Calculated properties

CaAlSiO4F (C2/c); r2SCAN+D3(BJ)-ATM; ΔE_f: -3.47 eV per atom; vs experimental value: formation enthalpy = -2728 kJ/mol (298.15 K, thermodynamic retrieval using the calorimetric entropy)
α-TiAu; HSE06 hybrid DFT; ΔE_f: -0.44 eV per atom
ZrCuIn (F-43m); r2SCAN meta-GGA; ΔE_f: -0.33 eV per atom
Ru7Pd (Im-3m); PET-OMat-S (machine-learned potential); ΔE_f: 0.62 eV per atom